{"compound": "wurtzite SiGe", "space_group": "P63mc", "system": "(11-20) surface, 3.9 Å film, hydrogen-capped", "method": "PBEsol", "ionization energy [eV]": 5.52}
{"compound": "LiTaO3", "space_group": "Cmcm", "method": "HSE06", "calculated max. energy gap near EF [eV]": 5.261, "calculated HOMO-LUMO gap [eV]": 5.261, "experiment": "LiTaO3 (R3c): optical gap = 4.64 eV (single crystal, optical absorption)"}
{"compound": "Cd4HgTe5", "space_group": "R3m", "system": "(11-20) surface, 9.2 Å film", "method": "PBEsol", "calculated energy gap [eV]": 1.20, "experiment": "bulk Cd4HgTe5 (alloy, F-43m): band gap = 1.05 eV (300 K, optical transmission)"}
{"compound": "tetragonal intermetallic SrGa4", "space_group": "I4/mmm", "system": "(1 0 0) facet, 6.6 Å film", "method": "PBE", "remark": "doubtful", "DOS near EF (about ±0.2 eV) [states/eV per atom]": 0.556}
{"compound": "Pt2GeSi", "space_group": "Pmn21", "system": "(100) surface, 7.3 Å film", "method": "PBEsol", "remark": "doubtful: it includes the strain energy of another functional's geometry", "surface formation energy [J/m^2]": 1.50}
{"compound": "hexagonal Laves phase CaMg2", "system": "neutral vacant Mg site (12-fold site), 36-atom cell, Mg-rich", "method": "PET-OMat-S (machine-learned potential)", "formation energy E_f [eV]": 0.83}
{"compound": "tetragonal Ca2CuO2Cl2", "space_group": "I4/mmm", "method": "PBE", "DOS near EF (about ±0.2 eV) [states/eV per atom]": 0.127}
{"compound": "Cs3HF2", "space_group": "Immm", "system": "(001) surface, 12.8 Å film", "method": "r2SCAN", "ionization energy [eV]": 3.25}
{"compound": "orthorhombic osmium platinum oxide (OsPtO4)", "space_group": "Cmmm", "system": "(0 1 0) facet, 12.9 Å film", "method": "MACE-MPA-0 (machine-learned potential)", "surface formation energy [J/m^2]": 0.74}
{"compound": "intermetallic AuIn2", "system": "film, in (110) orientation,, about 9 Å thick, with Pt for the outermost Au", "method": "PBE", "DOS near EF (about ±0.2 eV) [states/eV per atom]": 0.461}
{"compound": "hexagonal magnesium cadmium zinc telluride (MgCdZnTe3)", "space_group": "P63mc", "system": "(10-10) facet, 11.6 Å film", "method": "PBE", "calculated energy gap [eV]": 1.61}
{"compound": "TiTe2", "system": "Sb substituting for Ti in a sheet, 25% Sb", "method": "PBEsol", "remark": "doubtful", "workfunction [eV]": 4.91}
{"compound": "orthorhombic MgSiN2", "system": "(0 1 0) facet, 9.7 Å film", "method": "r2SCAN", "conduction band minimum below the vacuum level [eV]": 2.20}
{"compound": "rhombohedral cadmium zinc selenide (CdZnSe2)", "space_group": "R3m", "system": "(11-20) facet, 10.3 Å film", "method": "AM05", "calculated energy gap [eV]": 1.72, "experiment": "bulk CdZnSe2 (alloy, F-43m): band gap = 2.1 eV (experimental value quoted from Adachi's 2009 compilation)"}
{"compound": "rhombohedral copper chromium sulfide (CuCrS2)", "space_group": "R3m", "system": "under +3% of biaxial strain in the (0001) plane", "method": "B3LYP", "remark": "doubtful", "calculated max. energy gap near EF [eV]": 1.679, "calculated HOMO-LUMO gap [eV]": 1.679, "experiment": "CuCrS2 (R3m): band gap = 0.83 eV (nanostructure, UV-vis-NIR absorption)"}
{"compound": "tetragonal intermetallic AuPt", "space_group": "P4/mmm", "method": "PBEsol", "DOS near EF (about ±0.2 eV) [states/eV per atom]": 0.810, "Fermi-surface average of vF [10⁵ m/s]": 5.099}